Calculated properties

Crystal; Space group; System; Functional; Remark; Result; measured
MgAl2Se4; I-4; neutral Se vacancy, 56-atom cell; hybrid DFT (HSE06); -; "computed largest energy gap near the Fermi level 3.226 eV; computed HOMO-LUMO gap 3.226 eV"; -
1T-HfS2; P-3m1; -; rVV10+SOC; -; "computed largest energy gap near the Fermi level 0.976 eV; computed HOMO-LUMO gap 0.976 eV"; band gap 2.01 eV (CdI2-type layered hexagonal, single crystal, 300 K, optical absorption)
wurtzite InN; -; Re-for-In substitution (Re(In)), site fraction 1/24; hybrid DFT (HSE06); -; "computed largest energy gap near the Fermi level 0.623 eV; largest on-site spin moment 1.473 Bohr magnetons"; undoped InN (wurtzite, P63mc): band gap 0.7 eV (298 K, approximate)
Ac2CoSnO6; C2/m; Al substituting for Co, 1 in 4; hybrid DFT (HSE06); "not the ground state; doubtful: the cell isn't fully relaxed"; "computed largest energy gap near the Fermi level 1.290 eV; computed HOMO-LUMO gap 1.290 eV; total magnetic moment per cell 8 Bohr magnetons; largest on-site spin moment 2.689 Bohr magnetons"; -
Ti3SiO8; Cm; -; B1WC; -; "computed largest energy gap near the Fermi level 4.161 eV; computed HOMO-LUMO gap 4.161 eV"; -
ordered In0.375Al0.625P0.125As0.875; Pm; neutral vacant In site (Va(In)) (site 2 of 3), 32-atom supercell; DD-r²SCANH; -; "computed largest energy gap near the Fermi level 1.243 eV; computed HOMO-LUMO gap 0.000 eV"; -
Sn3S2Se4; -; neutral vacant Sn site (Va(Sn)) (next to 1 S and 5 Se) in a sheet, 27-atom supercell; DFT (LDA); -; "computed largest energy gap near the Fermi level 0.505 eV; computed HOMO-LUMO gap 0.505 eV"; -
Tl2SiSe3; P-1; -; RS-DDH; -; "computed largest energy gap near the Fermi level 2.393 eV; computed HOMO-LUMO gap 2.393 eV"; Tl2SiSe3 (phase not stated): band gap 2.1 eV
Mg2AuGaSe4; I-42m; neutral Mg antisite on the Au site (Mg(Au)), 32-atom supercell; PBEsol+D3; -; "computed largest energy gap near the Fermi level 0.964 eV; computed HOMO-LUMO gap 0.000 eV"; -
WMo3Se4Te4; Pmm2; neutral Se-on-Te antisite (next to 1 Mo and 2 W), 24-atom cell; hybrid DFT (HSE06); -; "computed largest energy gap near the Fermi level 1.238 eV; computed HOMO-LUMO gap 1.238 eV"; -
Ruddlesden-Popper Ba2SnO4; -; -; TASK; -; "computed largest energy gap near the Fermi level 4.284 eV; computed HOMO-LUMO gap 4.284 eV"; -
CdZn2O3; P21; -; GW (G₀W₀@PBEsol); -; "computed largest energy gap near the Fermi level 0.976 eV; computed HOMO-LUMO gap 0.976 eV"; -
Zn4P6N12O; I-43m; Sb substituting for P, 1 in 12; hybrid DFT (HSE06); -; "computed largest energy gap near the Fermi level 4.272 eV; computed HOMO-LUMO gap 4.272 eV"; -
AuBiO2; C2/m; neutral Bi vacancy, 32-atom cell; BEEF-vdW; -; "computed largest energy gap near the Fermi level 1.325 eV; computed HOMO-LUMO gap 0.000 eV"; -
NiSe2; -; neutral vacant Se site (Va(Se)) in a sheet, 36-atom supercell; hybrid DFT (HSE06); -; "computed largest energy gap near the Fermi level 0.461 eV; computed HOMO-LUMO gap 0.461 eV"; -
In8PCAs6; Amm2; middle pair; DFT (r2SCAN); -; "computed largest energy gap near the Fermi level 0.211 eV; computed HOMO-LUMO gap 0.000 eV"; -